{"compound": "Au2 Cu1 Sn3", "space_group": "No. 164", "system": "As-for-Sn substitution (As_Sn) (site 1 of 3), substituted fraction x = 1/18", "method": "r²SCAN", "DOS within ~0.4 eV of E_F [states/eV per atom]": 0.328}
{"compound": "Ta2VC3", "space_group": "P-3m1", "system": "(10-10) surface, 5.4 Å film", "method": "revPBE", "theoretical band gap E_g [eV]": 0.0}
{"compound": "B2 N1 P1", "space_group": "No. 8", "system": "Si-for-N substitution (Si_N) (site 1 of 3), substituted fraction x = 1/8", "method": "PBE", "lattice parameter a [Å]": 10.32, "lattice parameter b [Å]": 5.825, "length of lattice vector c [Å]": 6.053, "⟨d⟩ from the doped site to its 4 NNs [Å]": 1.981, "per-atom volume change ΔV/V_0 [%]": 4.618}
{"compound": "Lu1 Na1 S1 Se1", "space_group": "No. 109", "system": "neutral antisite Na on the Lu sublattice (Na_Lu), 32-site supercell", "method": "PBE", "remark": "doubtful: the moment doesn't fit the electron count, so bands are partly filled on this k-mesh", "total magnetization of the cell [μ_B]": 0.876, "largest on-site spin moment [μ_B]": 0.092}
{"compound": "In2 N5 Sc2 Y1", "space_group": "No. 107", "method": "vdW-DF-C09", "remark": "doubtful: it includes the strain energy of another functional's geometry", "ΔH_f [eV/atom]": -1.4}
{"compound": "α′-CoFe", "system": "(110) surface, film thickness 12.1 Å", "method": "LDA", "net spin moment [Bohr magnetons per atom]": 2.2}
{"compound": "TaSnS4", "space_group": "P2/m", "system": "neutral S vacancy (next to 2 Sn and 1 Ta), 24-atom cell", "method": "r²SCAN", "DOS within ~0.4 eV of E_F [states/eV per atom]": 0.257}
{"compound": "C2 Ta1 Zr1", "space_group": "No. 166", "system": "(11-20) surface, film thickness 8.0 Å", "method": "LDA", "theoretical band gap E_g [eV]": 0.0}
{"compound": "layered hexagonal aluminum nitride", "system": "(0001) surface, film thickness 6.3 Å", "method": "PET-OMat-S (machine-learned potential)", "E_surf [J m⁻²]": 0.8}
{"compound": "L12 Ni3Fe", "space_group": "Pm-3m", "system": "(111) surface, 4.1 Å film", "method": "BLYP", "net spin moment [Bohr magnetons per atom]": 1.2}
{"compound": "Al4 As6 Ga1 In1", "space_group": "No. 156", "method": "PET-MAD-S 1.6+D3(BJ) (machine-learned potential)", "cell volume per atom [Å^3/atom]": 23}
{"compound": "Bi1 Sb1 Te3", "space_group": "No. 12", "system": "nanosheet, 2 layers thick", "method": "r²SCAN+D3(BJ)", "harmonic mean of the directional hole effective masses [m_e]": 0.289}
{"compound": "Si4 V1 W1", "space_group": "No. 12", "system": "(110) surface, film thickness 8.8 Å", "method": "LDA", "workfunction [eV]": 5.1}
{"compound": "vanadium monoboride", "system": "slab model of the (001) surface, around 9 angstroms thick, outermost vanadium swapped out for tantalum", "method": "PBE", "mean nearest-neighbour (NN) spacing [Å]": 2.006, "thickness between the outermost atoms [Å]": 7.630, "nearest-neighbor distance between a substituted site and the rest of the film [Å]": 2.273}
{"compound": "1T-HfS2", "space_group": "P-3m1", "system": "Cl substituting for S, 1 in 18", "method": "PBE+D3(BJ)", "theoretical width of the largest electronic gap close to E_F [eV]": 0.984, "theoretical HOMO-LUMO gap [eV]": 0.000, "measured": "undoped HfS2 (1T layered, P-3m1): band gap = 2.0 eV"}
{"compound": "Ge5 S3 Se5 Sn3", "space_group": "No. 6", "system": "nanosheet, thickness 1 layer", "method": "HSE06@PBE", "theoretical direct band gap [eV]": 1.480}
{"compound": "ordered Hf0.5Zr0.5O2", "space_group": "No. 65", "system": "(010) surface, film thickness 13.8 Å", "method": "HSE06@PBE", "theoretical direct band gap [eV]": 5.484}
{"compound": "rhombohedral CrCl3", "space_group": "R-3", "system": "sheet, 1 layer", "method": "rev-vdW-DF2", "valence band maximum below the vacuum level [eV]": 6.8}
{"compound": "tetragonal lanthanum niobate", "system": "(001) surface, film thickness 11.5 Å", "method": "WC", "valence band maximum below the vacuum level [eV]": 6.7}
{"compound": "zirconium disulfide", "system": "Se-for-S substitution (Se_S) in a sheet, substituted fraction x = 1/24", "method": "PBEsol", "theoretical HOMO-LUMO gap [eV]": 0.969}
{"compound": "Cr1 N2 Ti1", "space_group": "No. 123", "method": "PBE", "ΔH_f [eV/atom]": -1.1}
{"compound": "Ga4TeSeS2", "system": "sheet", "method": "HSE06", "theoretical width of the largest electronic gap close to E_F [eV]": 2.331, "theoretical HOMO-LUMO gap [eV]": 2.331}
{"compound": "titanium monosilicide", "system": "slab model of the (010) surface, around 7 angstroms thick, outermost silicon swapped out for aluminum", "method": "HSE03", "theoretical band gap E_g [eV]": 0.0}
{"compound": "Al1 Cu3 In2 O6", "space_group": "No. 12", "system": "neutral antisite Al on the Cu sublattice (Al_Cu) (4-fold site), 36-site supercell", "method": "PBEsol0", "theoretical HOMO-LUMO gap [eV]": 1.250}